Computed values

* AlInPSb (space group P3m1): DFT (PBEsol) volume per atom 27.2 A^3/atom
* MoW₂ (space group P3̄m1): r2SCAN meta-GGA volume per atom 15.8 A^3/atom
* TiAl (space group P-3m1): SevenNet-l3i5 (machine-learned potential) (remark: without LO-TO splitting) highest phonon wavenumber at q = 0 (without LO–TO splitting) 347 cm-1
* zinc-blende ZnS (space group F4̄3m), -1% uniaxial strain along [110]: PBE+D4+U harmonic average of the effective mass of holes over crystal directions 0.406 mₑ, strain energy per atom 0.619 meV atom⁻¹, applied uniaxial stress (σ > 0 for tension) -0.967 GPa; vs experiment: unstrained ZnS (zincblende, F-43m): hole mass = 0.59 m_e (300 K)
* TaZrCN (space group P4/mmm): PET-OMAD-S (machine-learned potential) (remark: without LO-TO splitting) highest phonon wavenumber at q = 0 (without LO–TO splitting) 604 cm-1
* delafossite CuAlO2 (space group R-3m), -2% biaxial strain in the (0001) plane: DFT (PBEsol) volume per atom 9.6 A^3/atom; vs experiment: unstrained CuAlO2 (R-3m): volume = 10.04 Å³/atom (diffraction)
* T2-MgAl2C2 (space group P-3m1), -1.6% biaxial strain in the (11-20) plane: PBE+D3(BJ) strain energy per atom 6.016 meV atom⁻¹, average of the two in-plane principal stresses (tension taken as positive) -5.257 GPa
* TiMo2 (space group I4/mmm): DFT (PBEsol) intrinsic resistivity at 300 K 8.4 μΩ·cm
* hcp elemental magnesium, -1.5% biaxial strain in the (0001) plane: DFT (PBEsol) D(E) averaged from about 0.2 eV below to about 0.2 eV above E_F 0.419 states/eV per atom, average Fermi velocity 9.463 10⁵ m/s, ħω_p (directional average) 7.761 eV, Drude plasma frequency for light polarized in the basal plane 7.404 eV, intraband plasma frequency ω_p (E ∥ c) 8.431 eV, orientation-averaged ρλ product 9.464 10⁻¹⁶ Ω m²
* α-dilithium oxide, +2.4% biaxial strain in the (111) plane, other dimensions held: DFT (PBEsol) calculated smallest valence-to-conduction band gap at the same k-point 4.939 eV
* TaTiCN (space group P3m1): PET-OMat-S (machine-learned potential) (remark: without LO-TO splitting) highest phonon wavenumber at q = 0 (without LO–TO splitting) 724 cm-1
* α-elemental tin, at 6 GPa: DFT (PBE) volume per atom 32.4 A^3/atom; vs experiment: Sn (Fd-3m) at ambient pressure: volume = 34.19 Å³/atom (diffraction)